Computed values

- SnPbBa6O2 (#123): PBE+D3 V/N 33.2 Å3/atom
- ScMg3 (111) surface (#221), 5.2 Å thick layer: PBE specific surface energy 0.93 J/m²
- β-Si3N4, Al at the Si position, 1/12 substitution: PBEsol (remark: doubtful) cell spin magnetic moment 0.360 μ_B, max. atomic spin moment ms 0.113 μ_B
- BiSbSe3 (R3m), sheet, 3 layers: PBEsol+D3(BJ) calculated minimum direct energy gap 0.261 eV
- NiFeMn (110) surface (#47), 4.0 Å thick layer: PBEsol (remark: doubtful) total magnetic moment per atom 1.30 μB per atom
- Al2PSb (Cm): PBE incompressibility 61 GPa
- In3P2As (11-20) surface (#156), 8.4 Å thick layer: revTPSS (remark: doubtful: it includes the strain energy of another functional's geometry) specific surface energy 0.52 J/m²
- InGa5Te5Se (Cm), sheet, 1 layer: PBE+D3(BJ) calculated band gap Eg 1.32 eV
- SnCu2Ag (11-20) surface (#187), 8.1 Å thick layer: LDA (remark: doubtful: the cells may differ in a second way, such as a distortion that only some of them made, so their differences needn't come from the stated change) mean density of states in a window of roughly ±0.2 eV centred on EF 0.301 states/eV per atom
- IrTiO4 (#14): MACE-MPA-0 (machine-learned potential) V/N 10.1 Å3/atom
- SnGe2SiO8 (#5), Bi at the Ge position, 1/4 substitution: PBE (remark: doubtful: it includes the strain energy of another functional's geometry) substitution energy 3.03 eV
- ZnTe (F-43m), (110) surface, 8.7 Å film: PBE0@PBE electron affinity χ 2.88 eV; vs lab value: ZnTe (F-43m): electron affinity 3.5 eV (300 K)
- NiFeB (010) surface (#46), 5.0 Å thick layer: r²SCAN mean density of states in a window of roughly ±0.2 eV centred on EF 0.559 states/eV per atom, spin polarization P close to the Fermi level -51.28 %, max. atomic spin moment ms 2.756 μ_B
- face-centered cubic Ag: PBE incompressibility 91 GPa; vs lab value: bulk modulus 103.8 GPa (300 K, adiabatic)
- ordered ZnS0.5Te0.5 (11-20) surface (#156), 6.1 Å thick layer: LDA (remark: doubtful: it includes the strain energy of another functional's geometry) specific surface energy 0.37 J/m²
- WZ AlAs (11-20) surface, 8.0 Å thick layer: PBEsol avg. NN distance rNN 2.426 Å, vertical distance between the film's topmost and bottommost nuclei 6.452 Å, shortest nearest-neighbor distance 2.407 Å